First-principles data

According to r²SCAN and r²SCAN+rVV10, Ba6AsP3 (R3) has a clamped-ion dielectric permittivity ε(∞) of 6.65, a phonon contribution to the static permittivity of 6.92, a refractive index of 2.58, an optical anisotropy Δn of 0.169, a reflectance R (hν < Eg) of 0.195 and an electronic polarizability of 64.5 Å³ per formula unit.

According to r²SCAN+U and PBEsol+U, CoAl4B2O10 (P2_1/c) has a clamped-ion dielectric permittivity ε(∞) of 3.41, a phonon contribution to the static permittivity of 5.90, a refractive index of 1.85, an optical anisotropy Δn of 0.030, a reflectance R (hν < Eg) of 0.089 and an electronic polarizability of 15.1 Å³ per formula unit.

According to hybrid DFT (HSE06), Mg2GaCr3S8 (R-3m) has a clamped-ion dielectric permittivity ε(∞) of 6.44, a refractive index of 2.54, an optical anisotropy Δn of 0.072, a reflectance R (hν < Eg) of 0.189 and an electronic polarizability of 40.9 Å³ per formula unit.

According to r²SCAN+U and HSE06, Sr2SnMoO6 (P2_1/c) has a clamped-ion dielectric permittivity ε(∞) of 4.35, a phonon contribution to the static permittivity of 14.3, a refractive index of 2.09, an optical anisotropy Δn of 0.060, a reflectance R (hν < Eg) of 0.124 and an electronic polarizability of 16.5 Å³ per formula unit.

According to DFT (r2SCAN), HgZnS2 (Cm) has a clamped-ion dielectric permittivity ε(∞) of 7.09, a phonon contribution to the static permittivity of 7.30, a refractive index of 2.66, an optical anisotropy Δn of 0.052, a reflectance R (hν < Eg) of 0.206 and an electronic polarizability of 14.4 Å³ per formula unit.

At the r²SCAN and r²SCAN+rVV10 level, CaGeSe2 (Pm) shows a clamped-ion dielectric permittivity ε(∞) of 10.8, a phonon contribution to the static permittivity of 19.5, a refractive index of 3.28, an optical anisotropy Δn of 0.657, a reflectance R (hν < Eg) of 0.284 and an electronic polarizability of 18.3 Å³ per formula unit.

According to hybrid DFT (HSE06), Bi2(SeO4)(TeO3)2 (C2/c) has a clamped-ion dielectric permittivity ε(∞) of 4.07, a refractive index of 2.02, an optical anisotropy Δn of 0.149, a reflectance R (hν < Eg) of 0.114 and an electronic polarizability of 28.2 Å³ per formula unit.

According to hybrid DFT (HSE06), Eu3AuO6 (P-1) has a clamped-ion dielectric permittivity ε(∞) of 4.57, a refractive index of 2.14, an optical anisotropy Δn of 0.268, a reflectance R (hν < Eg) of 0.132 and an electronic polarizability of 18.5 Å³ per formula unit.

At the r²SCAN and r²SCAN+rVV10 level, TlAgTeO3 (Iba2) shows a clamped-ion dielectric permittivity ε(∞) of 5.41, a phonon contribution to the static permittivity of 9.62, a refractive index of 2.33, an optical anisotropy Δn of 0.046, a reflectance R (hν < Eg) of 0.159 and an electronic polarizability of 14.8 Å³ per formula unit.

According to hybrid DFT (HSE06), Na2SnO3 (C2/c) has a clamped-ion dielectric permittivity ε(∞) of 3.10, a refractive index of 1.76, an optical anisotropy Δn of 0.131, a reflectance R (hν < Eg) of 0.076 and an electronic polarizability of 7.09 Å³ per formula unit.

According to hybrid DFT (HSE06), CoTiV4O12 (C2) has a clamped-ion dielectric permittivity ε(∞) of 4.48, a refractive index of 2.12, an optical anisotropy Δn of 0.133, a reflectance R (hν < Eg) of 0.129 and an electronic polarizability of 31.2 Å³ per formula unit.

At the hybrid DFT (HSE06) level, KCr3S5 (C2/m) shows a clamped-ion dielectric permittivity ε(∞) of 7.24, a refractive index of 2.69, an optical anisotropy Δn of 0.387, a reflectance R (hν < Eg) of 0.210 and an electronic polarizability of 27.8 Å³ per formula unit.

According to hybrid DFT (HSE06), BiMgMnO6 (P-1) has a clamped-ion dielectric permittivity ε(∞) of 10.9, a refractive index of 3.31, an optical anisotropy Δn of 2.057, a reflectance R (hν < Eg) of 0.287 and an electronic polarizability of 18.5 Å³ per formula unit.

At the PBEsol+U level, NiV(PO4)2 (P2_1/m) shows a clamped-ion dielectric permittivity ε(∞) of 4.18, a phonon contribution to the static permittivity of 5.75, a refractive index of 2.04, an optical anisotropy Δn of 0.240, a reflectance R (hν < Eg) of 0.118 and an electronic polarizability of 16.5 Å³ per formula unit.

At the r²SCAN+U and PBEsol+U level, NiScF6 (R-3) shows a clamped-ion dielectric permittivity ε(∞) of 3.03, a phonon contribution to the static permittivity of 5.77, a refractive index of 1.74, an optical anisotropy Δn of 0.037, a reflectance R (hν < Eg) of 0.073 and an electronic polarizability of 10.0 Å³ per formula unit.

According to DFT (r2SCAN), α-Na2S2 has a clamped-ion dielectric permittivity ε(∞) of 3.48, a phonon contribution to the static permittivity of 3.01, a refractive index of 1.86, an optical anisotropy Δn of 0.418, a reflectance R (hν < Eg) of 0.091 and an electronic polarizability of 9.62 Å³ per formula unit.

At the hybrid DFT (HSE06) level, KTh2(PO4)3 (C2/c) shows a clamped-ion dielectric permittivity ε(∞) of 2.99, a refractive index of 1.73, an optical anisotropy Δn of 0.049, a reflectance R (hν < Eg) of 0.072 and an electronic polarizability of 23.1 Å³ per formula unit.

According to DFT (r2SCAN), Ba2SnOF6 (Cc) has a clamped-ion dielectric permittivity ε(∞) of 2.52, a phonon contribution to the static permittivity of 7.57, a refractive index of 1.59, an optical anisotropy Δn of 0.046, a reflectance R (hν < Eg) of 0.051 and an electronic polarizability of 12.8 Å³ per formula unit.

At the hybrid DFT (HSE06) level, CrOF3 (P41) shows a clamped-ion dielectric permittivity ε(∞) of 2.81, a refractive index of 1.67, an optical anisotropy Δn of 0.021, a reflectance R (hν < Eg) of 0.064 and an electronic polarizability of 5.28 Å³ per formula unit.

At the hybrid DFT (HSE06) level, Ca2InSbO6 (P21/c) shows a clamped-ion dielectric permittivity ε(∞) of 3.72, a refractive index of 1.93, an optical anisotropy Δn of 0.012, a reflectance R (hν < Eg) of 0.100 and an electronic polarizability of 14.2 Å³ per formula unit.

At the r²SCAN and r²SCAN+rVV10 level, SrCaSb (I4/mmm) shows a clamped-ion dielectric permittivity ε(∞) of 11.9, a phonon contribution to the static permittivity of 7.32, a refractive index of 3.45, an optical anisotropy Δn of 0.152, a reflectance R (hν < Eg) of 0.303 and an electronic polarizability of 19.1 Å³ per formula unit.

At the hybrid DFT (HSE06) level, NaLuP2S6 (P-1) shows a clamped-ion dielectric permittivity ε(∞) of 4.75, a refractive index of 2.18, an optical anisotropy Δn of 0.198, a reflectance R (hν < Eg) of 0.137 and an electronic polarizability of 29.5 Å³ per formula unit.

According to r²SCAN+U and HSE06, AgCoF3 (R-3c) has a clamped-ion dielectric permittivity ε(∞) of 2.73, a phonon contribution to the static permittivity of 7.42, a refractive index of 1.65, an optical anisotropy Δn of 0.010, a reflectance R (hν < Eg) of 0.060 and an electronic polarizability of 5.48 Å³ per formula unit.

According to r²SCAN and r²SCAN+rVV10, Sr3SbAs (P2_1/c) has a clamped-ion dielectric permittivity ε(∞) of 8.11, a phonon contribution to the static permittivity of 7.43, a refractive index of 2.85, an optical anisotropy Δn of 0.019, a reflectance R (hν < Eg) of 0.231 and an electronic polarizability of 29.5 Å³ per formula unit.

According to hybrid DFT (HSE06), FeSO3 (R-3) has a clamped-ion dielectric permittivity ε(∞) of 3.28, a refractive index of 1.81, an optical anisotropy Δn of 0.011, a reflectance R (hν < Eg) of 0.083 and an electronic polarizability of 6.34 Å³ per formula unit.

Experimentally, GaS (P63/mmc) has an electronic permittivity of 5.3 (hexagonal, along c) and a refractive index of 2.715 (at 633 nm). According to hybrid DFT (HSE06), β-GaS has a clamped-ion dielectric permittivity ε(∞) of 5.70, a refractive index of 2.39, an optical anisotropy Δn of 0.330, a reflectance R (hν < Eg) of 0.168 and an electronic polarizability of 6.29 Å³ per formula unit.

At the r²SCAN and r²SCAN+rVV10 level, Cs3Y2I9 (P63/mmc) (remark: has imaginary modes) shows a clamped-ion dielectric permittivity ε(∞) of 3.58, a phonon contribution to the static permittivity of 4.19, a refractive index of 1.89, an optical anisotropy Δn of 0.007, a reflectance R (hν < Eg) of 0.095 and an electronic polarizability of 70.4 Å³ per formula unit.

In experiments on SeO2 (P42/mbc), the refractive index is 1.76 (at 589 nm) and the size of the birefringence is 0.03 (at 589 nm). According to r²SCAN and r²SCAN+rVV10, SeO2 (Cc) has a clamped-ion dielectric permittivity ε(∞) of 3.51, a phonon contribution to the static permittivity of 5.05, a refractive index of 1.87, an optical anisotropy Δn of 0.204, a reflectance R (hν < Eg) of 0.092 and an electronic polarizability of 5.04 Å³ per formula unit.

According to hybrid DFT (HSE06), C4H6DyFO6 (C2/m) has a clamped-ion dielectric permittivity ε(∞) of 2.52, a refractive index of 1.59, an optical anisotropy Δn of 0.169, a reflectance R (hν < Eg) of 0.051 and an electronic polarizability of 13.5 Å³ per formula unit.

According to DFT (r2SCAN), orthorhombic perovskite SrSnO3 (Pnma) has a clamped-ion dielectric permittivity ε(∞) of 3.99, a phonon contribution to the static permittivity of 11.9, a refractive index of 2.00, an optical anisotropy Δn of 0.008, a reflectance R (hν < Eg) of 0.111 and an electronic polarizability of 7.89 Å³ per formula unit.

As measured, Fe2Mo3O8 (hexagonal polar, P63mc) has an electronic permittivity of 5.8 (single crystal, along c, 5 K, infrared reflectivity). According to hybrid DFT (HSE06), Fe2Mo3O8 (Cmc2_1) has a clamped-ion dielectric permittivity ε(∞) of 6.08, a refractive index of 2.47, an optical anisotropy Δn of 0.482, a reflectance R (hν < Eg) of 0.179 and an electronic polarizability of 22.0 Å³ per formula unit.

At the DFT (r2SCAN) level, Ba9Ge4O (I4/m) shows a clamped-ion dielectric permittivity ε(∞) of 18.0, a phonon contribution to the static permittivity of 22.8, a refractive index of 4.24, an optical anisotropy Δn of 0.177, a reflectance R (hν < Eg) of 0.383 and an electronic polarizability of 103 Å³ per formula unit.